Calculated properties

## MgTl2SnTe4 (space group I-42m)
DFT-r2SCAN results
length of lattice vector a: 8.659 Å
cell length c: 7.205 Å

## Zr$_{4}$In$_{2}$N (space group I4$_{1}$/amd), Hf$_\text{Zr}$ (14-fold site), 1 out of 16
DFT-r2SCAN results
length of lattice vector a: 4.404 Å
cell length c: 28.15 Å
average bond length at the dopant site (2 nearest neighbors): 2.168 Å
volumetric strain based on volume per atom: -0.245 %

## Cu2HgSnTe4 (space group I-42m), Bi substituting for Sn, 1 in 4
DFT-PBEsol results
remark: doubtful: the k-mesh, or the interpolation on it, may be too coarse
length of lattice vector a: 6.246 Å
cell length c: 12.25 Å

## Bi$_{2}$S$_{2}$Se, atomically thin sheet
DFT-r2SCAN results
length of lattice vector a: 4.078 Å
thickness between the outermost atoms: 6.761 Å

## HfZr3O8 (space group P-4m2), Y substituting for Zr (site 1 of 2), 8.33% Y
DFT-r2SCAN results
length of lattice vector a: 3.609 Å
cell length c: 10.43 Å
average bond length at the dopant site (4 nearest neighbors): 2.251 Å
volumetric strain based on volume per atom: 0.966 %

## orthorhombic barium indate, Se$_\text{O}$ (site 2 of 3), 1 out of 20
DFT-HSE06 results
length of lattice vector a: 16.24 Å
lattice constant b: 6.389 Å
cell length c: 6.153 Å
average bond length at the dopant site (2 nearest neighbors): 2.518 Å
volumetric strain based on volume per atom: 4.592 %

## MgAu$_{2}$F$_{8}$ (space group P2$_{1}$/c), Cl$_\text{F}$ (site 1 of 4), 1 out of 32
DFT-r2SCAN results
length of lattice vector a: 5.534 Å
lattice constant b: 5.571 Å
cell length c: 10.89 Å
average bond length at the dopant site (2 nearest neighbors): 2.378 Å
volumetric strain based on volume per atom: 3.409 %

## Hf$_{2}$TaS$_{3}$Se$_{3}$ (space group R3)
r2SCAN+D3(BJ) results
length of lattice vector a: 6.214 Å
cell length c: 18.17 Å
ρ$_{calc}$: 7.141 g/cm3
average nearest-neighbour interatomic distance: 2.530 Å
mean interlayer distance: 6.056 Å

## Nb2CN (space group Cmc21)
DFT-r2SCAN results
length of lattice vector a: 5.725 Å
lattice constant b: 6.004 Å
cell length c: 5.205 Å

## HfMoFe$_{4}$ (space group F$\bar{4}$3m)
DFT-PBEsol results
length of lattice vector a: 6.705 Å

## MgYAlGe2 (space group P3m1), Cu substituting for Ge (next to 1 Al, 3 Mg and 3 Y), 1 in 12
DFT-r2SCAN results
length of lattice vector a: 4.228 Å
cell length c: 6.988 Å
average bond length at the dopant site (7 nearest neighbors): 2.726 Å
volumetric strain based on volume per atom: -0.526 %

## Mo7Ag (space group P4/mmm)
DFT-r2SCAN results
length of lattice vector a: 6.300 Å
cell length c: 3.192 Å

## HfV$_{3}$O$_{8}$ (space group Pmmm)
DFT-r2SCAN results
length of lattice vector a: 3.051 Å
lattice constant b: 6.409 Å
cell length c: 6.455 Å

## HgTe (space group P3221), Na substituting for Hg, 1 in 12
DFT-r2SCAN results
length of lattice vector a: 4.638 Å
average bond length at the dopant site (2 nearest neighbors): 3.007 Å
volumetric strain based on volume per atom: -1.827 %

## NaCdVO4 (space group Cmcm)
DFT-HSE06 results
length of lattice vector a: 5.846 Å
lattice constant b: 9.154 Å
cell length c: 7.037 Å
experiment: a = 5.788, b = 9.125, c = 6.99 Å (diffraction, on the paper's own axes)

## Y3PdNiCuAl3 (space group P3)
DFT-r2SCAN results
length of lattice vector a: 7.085 Å
cell length c: 3.936 Å

## LaYSbO$_{2}$ (space group I4mm), N$_\text{O}$, 1 out of 10
DFT-r2SCAN results
length of lattice vector a: 3.941 Å
cell length c: 13.98 Å
average bond length at the dopant site (4 nearest neighbors): 2.246 Å
volumetric strain based on volume per atom: 2.044 %

## ilmenite-type calcium stannate, Cu$_\text{Ca}$, 1 out of 8
DFT-r2SCAN results
length of lattice vector a: 5.476 Å
cell length c: 15.18 Å
average bond length at the dopant site (6 nearest neighbors): 2.265 Å
volumetric strain based on volume per atom: -1.744 %

## In4Al3N7 (space group I-4m2), C substituting for N (site 3 of 4), 14.3% C
DFT-r2SCAN results
length of lattice vector a: 3.317 Å
cell length c: 34.09 Å
average bond length at the dopant site (4 nearest neighbors): 2.121 Å
volumetric strain based on volume per atom: 1.826 %

## Ir$_{5}$In$_{2}$Sn$_{5}$ (space group I4mm), Zn$_\text{In}$, 1 out of 6
DFT-r2SCAN results
length of lattice vector a: 8.578 Å
cell length c: 6.445 Å
average bond length at the dopant site (10 nearest neighbors): 2.954 Å
volumetric strain based on volume per atom: -0.749 %

## MgRh$_{2}$Bi$_{4}$ (space group R$\bar{3}$m), Pb$_\text{Mg}$, 1 out of 4
DFT-r2SCAN results
length of lattice vector a: 4.592 Å
cell length c: 28.61 Å
average bond length at the dopant site (8 nearest neighbors): 3.093 Å
volumetric strain based on volume per atom: 1.836 %

## Pt$_{2}$ZnGa$_{2}$ (space group P$\bar{3}$m1), Ag$_\text{Pt}$, dopant: Ag, 5.56%
DFT-r2SCAN results
length of lattice vector a: 4.249 Å
cell length c: 5.192 Å
average bond length at the dopant site (11 nearest neighbors): 2.765 Å
volumetric strain based on volume per atom: 0.518 %

## BaRu$_{2}$O$_{6}$ (space group Pbam)
DFT-r2SCAN results
length of lattice vector a: 6.053 Å
lattice constant b: 10.14 Å
cell length c: 3.765 Å
ρ$_{calc}$: 6.261 g/cm3
average nearest-neighbour interatomic distance: 1.997 Å
shortest interatomic distance: 1.883 Å

## AlB2-type chromium diboride, Be$_\text{Cr}$, 1 out of 8
DFT-r2SCAN results
length of lattice vector a: 2.961 Å
cell length c: 3.048 Å
volumetric strain based on volume per atom: -1.265 %

## Ba2AuZn3 (space group Fmmm), Cd substituting for Au, 1 in 4
DFT-r2SCAN results
length of lattice vector a: 9.255 Å
lattice constant b: 9.195 Å
cell length c: 16.04 Å
average bond length at the dopant site (3 nearest neighbors): 2.767 Å
volumetric strain based on volume per atom: 1.218 %

## CrAl$_{3}$ (space group I4/mmm), W$_\text{Cr}$, 1 out of 8
DFT-r2SCAN results
length of lattice vector a: 3.816 Å
cell length c: 8.087 Å
average bond length at the dopant site (12 nearest neighbors): 2.759 Å
volumetric strain based on volume per atom: 0.241 %

## BaB$_{2}$GeO$_{6}$ (space group R$\bar{3}$), Al$_\text{B}$, dopant: Al, 7.14%
DFT-HSE06 results
length of lattice vector a: 4.842 Å
cell length c: 17.51 Å
average bond length at the dopant site (3 nearest neighbors): 1.773 Å
volumetric strain based on volume per atom: 1.039 %

## stannite Cu$_{2}$HgGeS$_{4}$ (space group I$\bar{4}$2m), Pd$_\text{Cu}$, 1 out of 8
DFT-r2SCAN results
length of lattice vector a: 5.508 Å
cell length c: 10.59 Å
average bond length at the dopant site (4 nearest neighbors): 2.387 Å
volumetric strain based on volume per atom: 0.959 %

## Mg4La2IrRh (space group Amm2)
DFT-r2SCAN results
length of lattice vector a: 8.408 Å
lattice constant b: 4.241 Å
cell length c: 10.29 Å
ρ$_{calc}$: 6.066 g/cm3
average nearest-neighbour interatomic distance: 2.790 Å
shortest interatomic distance: 2.745 Å

## HfPt3Se5Te3 (space group P3m1), As substituting for Te (site 2 of 3), 1 in 9
r2SCAN+D3(BJ) results
length of lattice vector a: 3.815 Å
cell length c: 22.05 Å
average bond length at the dopant site (3 nearest neighbors): 2.608 Å
volumetric strain based on volume per atom: -1.610 %

## Zr$_{3}$AgZn$_{2}$ (space group P4/mmm), vanadium substitutional on zirconium (13-fold site), 1 out of 12
DFT-PBEsol results
length of lattice vector a: 3.028 Å
cell length c: 11.71 Å
average bond length at the dopant site (13 nearest neighbors): 2.962 Å
volumetric strain based on volume per atom: -2.203 %

## Ca$_{2}$Ag$_{3}$AlSn$_{4}$ (space group P$\bar{4}$m2)
DFT-r2SCAN results
length of lattice vector a: 4.422 Å
cell length c: 12.33 Å